Simulation summary

vdW-DF-cx gives monoclinic copper germanium sulphide (space group Cc) ([001]–[010] shear strain: +1.12%) a theoretical electronic band gap of 0.40 eV. In experiments on unstrained Cu2GeS3 (Cc), the band gap is 1.59 eV (exciton photoluminescence).
HSE gives Rb<sub>3</sub>IrH<sub>6</sub> (space group Fm-3m) (at 3 gigapascals) a theoretical electronic band gap of 4.80 eV.
WC predicts that PbSiGe<sub>6</sub> (space group I-4) (-0.75% (110) biaxial strain) has a theoretical electronic band gap of 0.00 eV.
HISS predicts that ZrRhGa (space group Pnma) has a theoretical electronic band gap of 0.00 eV.
GGA-PBEsol predicts that HgMg<sub>2</sub>S<sub>2</sub>Se (space group R3m) has a theoretical electronic band gap of 0.67 eV.
GGA-PBEsol gives ordered Rb<sub>1.5</sub>K<sub>0.5</sub>BePb (space group Pm) a theoretical electronic band gap of 0.32 eV.
vdW-DF-cx gives Sc<sub>4</sub>PtAu<sub>2</sub>Ga (space group R-3m) (same cell size and shape as Sc<sub>4</sub>PtCu<sub>2</sub>Ga) a theoretical electronic band gap of 0.00 eV.
HSE predicts that CuC<sub>2</sub>N<sub>3</sub> (copper(I) dicyanamide) (space group Pnma) (remark: doubtful: it relaxed to a cell whose proportions differ from the given one's by over 8%) has a theoretical electronic band gap of 4.66 eV.
rVV10 gives CS<sub>2</sub> (carbon bisulfide) (space group P4<sub>2</sub>/mnm) a theoretical electronic band gap of 2.59 eV.
optB86b-vdW gives Sc<sub>2</sub>AsSe (space group Pmmn) a theoretical electronic band gap of 0.00 eV.
r2SCAN+rVV10 gives Sn2SiPTe2 (space group P-4m2) a theoretical electronic band gap of 0.00 eV.
r2SCAN0 gives AgGaSe<sub>2</sub> (silver selenogallate) (space group P-4m2) a theoretical electronic band gap of 1.83 eV. Experiment gives AgGaSe2 (I-42d) a band gap of 1.7 eV (optical absorption edge).
SOGGA11 predicts that VCu<sub>3</sub> (space group Pmmn) has a theoretical electronic band gap of 0.00 eV.
r2SCAN+rVV10 predicts that Hf2FeIr3 (space group Cmmm) has a theoretical electronic band gap of 0.00 eV.
LDA gives EuGe2-type barium silicide (-1.5% (11-20) biaxial strain) a theoretical electronic band gap of 0.00 eV. Experimentally, unstrained BaSi2 (orthorhombic BaSi2 type, Pnma) has a band gap of 1.3 eV (300 K, indirect).
r²SCAN gives Mo<sub>2</sub>P<sub>3</sub> (space group C2/m) a theoretical electronic band gap of 0.00 eV.